DFT results

lacunar spinel GaNb4Se8, Va(Nb) (q = 0) center, 26-atom supercell, elemental reference states by PET-OMAD-S (machine-learned potential) → formation enthalpy 2.82 eV
6H-ZnS (P63mc, no. 186), (10-10)-oriented surface, t_film = 4.4 Å by PBE+D4 (remark: doubtful: it includes the strain energy of another functional's geometry) → surface energy 1.01 J/m^2
D019 Ti3Ga (P63/mmc, no. 194), Pb(Ga) center, sublattice concentration 1/6 by WC (remark: doubtful: it includes the strain energy of another functional's geometry) → energy of substitution 1.06 eV
ordered Ge0.5Si0.5O2 (Cmmm, no. 65) by DFT (PBEsol) → cell volume per atom 8.7 Å³ per atom
Li2CrO3 (Cc, no. 9), (010)-oriented surface, t_film = 4.2 Å by DFT (PBE) → max. atomic spin moment m_s 1.386 Bohr magnetons
PdPb2 (I4/mcm, no. 140) by r2SCAN meta-GGA → cell volume per atom 23.7 Å³ per atom; vs lab value: volume = 22.95 Å³/atom (diffraction)
Sn2TiSiO8 (Pm) by DFT (PBE) (remark: doubtful: the cell and its end members may not have kept one structure) → ΔH_mix relative to SnSiO4 (Pmn21) and SnTiO4 (Pmn21) 5.652 meV/atom
ordered Bi2S1.5Te1.5 (Cm, no. 8) by HSEsol → theoretical energy band gap 0.74 eV; vs lab value: Bi2S1.5Te1.5 (alloy, R-3m): band gap = 0.2 eV (ARPES at 10-80 K)
ordered Sn0.5Ge0.5O (P4/nmm, no. 129), Ge(Sn) (q = 0) center, 32-atom supercell, elemental reference states by DFT-LDA → formation enthalpy 0.22 eV
ordered Mg0.25Zn0.75O (P3m1, no. 156), Va(Zn) (q = 0) center (site 3 of 3), 32-site supercell by DFT (PBEsol) (remark: doubtful: the moment doesn't fit the electron count, so bands are partly filled on this k-mesh) → total spin magnetic moment of the cell 1.75 Bohr magnetons, max. atomic spin moment m_s 0.231 Bohr magnetons
ordered SnS1.5Se0.5 (Cm, no. 8), freestanding sheet, 1 layer thick by PET-OMAD-S+D3(BJ) (machine-learned potential) → cleavage energy 0.51 J/m^2
Ru2CuAl (Pmn21, no. 31), (100)-oriented surface, t_film = 6.5 Å by PW91 → work function φ 4.83 eV
Zr2N (P42/mnm, no. 136), (001)-oriented surface, t_film = 6.6 Å by MACE-MPA-0 (machine-learned potential) → surface energy 2.08 J/m^2
HfZrN2 (P2/m) by DFT (PBEsol) → ΔE_f -1.98 eV/atom
Ba3Al2Si2 (Immm, no. 71), Ge(Si) center, 25% Ge doping by RPBE → density of states within about 0.4 eV of the Fermi energy 0.489 states/eV per atom
CSi3 (P3m1, no. 156), B(Si) center (next to 1 C), sublattice concentration 1/27 by TPSS (remark: doubtful: it includes the strain energy of another functional's geometry) → energy of substitution -1.06 eV
WMo2S6 (Cm, no. 8), freestanding sheet, 1 layer thick by PBE+D3(BJ) → theoretical energy band gap 1.80 eV
TiNiGe2 (Pmn21, no. 31), (100)-oriented surface, t_film = 3.9 Å by DFT (PBEsol) → mean NN distance 2.433 Å, separation of the film's two opposite outermost atomic planes 2.804 Å, minimum distance between any two atoms 2.397 Å
ordered Mg0.375Zn0.625O (Amm2, no. 38) by DFT-LDA → lattice constant a 3.200 Å, b-axis lattice constant 12.76 Å, unit-cell edge length c 8.976 Å
CaPd2Ge2 (I4/mmm), (100) surface, 8.5 Å film by DFT (PBEsol) → work function φ 4.14 eV
PtPdGeSi (Pmn21, no. 31), (100)-oriented surface, t_film = 3.6 Å by DFT (PBEsol) → work function φ 4.81 eV
HfZr3O8 (P-42m) by vdW-DF → ΔE_f -3.63 eV/atom
NbPdSi (Pnma, no. 62), (001)-oriented surface, t_film = 15.0 Å by DFT-LDA → work function φ 4.49 eV
Pb6SSe5 (C2/m, no. 12), (010)-oriented surface, t_film = 13.1 Å by DFT (PBE) → theoretical minimum vertical band gap 0.940 eV